Task: estimate the GGA-PBEsol result for V2Mn2FeAl in Cmcm, #63.
Answer: density 6.790 g/cm³, mean distance to the nearest neighbour 2.390 Å, lattice constant a 4.598 Å, lattice constant b 8.163 Å, lattice constant c 7.678 Å and mean distance from the V site to its 16 nearest neighbours 2.764 Å

Task: estimate the HSE result for TaNbWMo in F-43m, #216.
Answer: lowest optical phonon at the zone centre (negative if imaginary) 181.6 cm⁻¹

Q: What does GFN1-xTB (tight binding) give for Bi2Se3 in C2/m, #12 (at 2 GPa)?
A: The volume is 23.6 Å³/atom.
As measured, Bi2Se3 (R-3m) at ambient pressure has a volume of 28.38 Å³/atom (diffraction).

Task: estimate the rev-vdW-DF2 result for B4N2PSb in Cm, #8.
Answer: density of states within about 0.2 eV of the Fermi level 0.136 states/eV per atom

Q: What does r²SCAN give for Cd4Pb3S6Se in R3m (on the lattice of Cd4Hg3S6Se)?
A: The hole mass (harmonic mean over directions) is 1.262 m_e.

Task: estimate the GGA-PBEsol result for HfTiNbSn in P4mm (-0.8% biaxial strain in the (001) plane).
Answer: volume 18.8 Å³/atom

Q: What does r²SCAN give for NiAl in R-3m, #166?
A: The volume is 12.2 Å³/atom.
In experiments on NiAl (Pm-3m), the volume is 11.96 Å³/atom (diffraction).

Task: estimate the r²SCAN+D3(BJ) result for ZnIn2Se4 in R3m, #160 (+2% equibiaxial strain in (0001)).
Answer: volume 26.7 Å³/atom
In experiments on unstrained ZnIn2Se4 (I-4), the volume is 26.60 Å³/atom (diffraction).

Q: What does LDA give for Sn2BiNbO6 in R3, #146 (uniaxial [11-20] strain of +1.5%)?
A: The hole mass (harmonic mean over directions) is 0.604 m_e.

Q: What does r²SCAN give for Ag4NiIn3 in P2/m, #10 (+2% equibiaxial strain in (100))?
A: The volume is 18.9 Å³/atom.

Task: estimate the vdW-DF2 result for TiBr2I2 in Cmmm, #65 (shear strain of +3.6% between the [001] and [100] directions).
Answer: calculated band gap 0.23 eV

Q: What does HSE give for GeSnC in P2/c, #13 (remark: doubtful: it includes the strain energy of another functional's geometry)?
A: The energy relative to the I41md order is -134.9 meV/atom.

Q: What does PET-MAD-S 1.6 (machine-learned potential) give for InGa3PSb3 in Amm2, #38 (+3% equibiaxial strain in (100))?
A: The volume is 29.2 Å³/atom.

Q: What does PET-OMAD-S (machine-learned potential) give for CdInPS in R3m, #160?
A: The volume is 25.1 Å³/atom.

Task: estimate the HSE result for Tl5AuO2Se in P4/mmm, #123 (in the Cs5AuO2Se lattice).
Answer: calculated band gap 0.78 eV

Q: What does PET-OMat-S (machine-learned potential) give for TiWMoCo in Imm2, #44 (uniaxial [010] strain of +1%)?
A: The volume is 14.8 Å³/atom.

Q: What does r²SCAN+rVV10 give for C10H22MnN4O16P4 in P-1, #2 (at 2.5 GPa)?
A: The lowest optical phonon at the zone centre (negative if imaginary) is 66.60 cm⁻¹.

Q: What does TM give for Ti3Ru4Ni2Al3 in P-3m1, #164 (remark: doubtful: the average over energy may be far from the value at the Fermi level itself, and can even change the other way)?
A: The density of states within about 0.4 eV of the Fermi level is 0.396 states/eV per atom.

Task: estimate the HSEsol result for ThMn2Si2 in I4/mmm, #139 (ferromagnetic alignment).
Answer: calculated band gap 0.00 eV

Task: estimate the SevenNet-0 (machine-learned potential) result for Si3GeC6 in Cm, #8 (uniaxial [100] strain of +1.2%).
Answer: volume 9.7 Å³/atom

Q: What does HSEsol+SOC give for RbRhS2 in R3m, #160?
A: The volume is 20.3 Å³/atom.

Task: estimate the PET-OMat-S (machine-learned potential) result for K2HfCu2S4 in C2/m, #12.
Answer: lowest optical phonon at the zone centre (negative if imaginary) 57.83 cm⁻¹

Q: What does r²SCAN give for Ga3BN3As in Cm, #8 (at 9 GPa)?
A: The lattice constant a is 11.98 Å, the lattice constant b is 3.106 Å, the lattice constant c is 5.644 Å, the density is 5.984 g/cm³, the mean distance to the nearest neighbour is 1.813 Å and the mean distance from the As site to its first shell of neighbours is 2.008 Å.

Task: estimate the PET-OMat-S (machine-learned potential) result for CaHF in F-43m.
Answer: volume 13.8 Å³/atom

Q: What does r²SCAN+D3(BJ) give for Zr4S5Se2Te in P3m1, #156?
A: The density of states within about 0.4 eV of the Fermi level is 0.393 states/eV per atom.

Task: estimate the r²SCAN result for Cu3AsS4 in P-43m, #215 ((001) biaxial strain, ε_∥ = -2.4%, ε_⊥ = 0).
Answer: density of states within about 0.2 eV of the Fermi level 0.208 states/eV per atom, energy relative to the unstrained cell 12.79 meV/atom and mean in-plane stress, positive in tension -4.563 GPa

Q: What does r²SCAN give for InGa3Al2N6 in C222, #21?
A: The lowest optical phonon at the zone centre (negative if imaginary) is 150.4 cm⁻¹, the mean electronic relative permittivity is 5.298 and the long-wavelength refractive index (mean over directions) is 2.302.

Q: What does PET-OMat-S (machine-learned potential) give for NbWCo6 in P-3m1, #164?
A: The bulk modulus is 236 GPa.

Task: estimate the r²SCAN result for KCrF6 in R-3 (spins parallel).
Answer: largest spin moment on one atom 0.850 μB

Task: estimate the HSE12 result for NbAs in Pnma, #62.
Answer: calculated band gap 0.00 eV
Experiment gives NbAs (I41md) a band gap of 0 eV (metallic, no gap).

Q: What does MACE-MPA-0 (machine-learned potential) give for Mn6SSe4Te in P3m1, #156?
A: The energy of formation is -0.38 eV/atom.

Task: estimate the r²SCAN result for Ba3Tb2O5Cl2 in I4/mmm, #139 (+2.4% equibiaxial strain in (110)).
Answer: largest spin moment on one atom 5.835 μB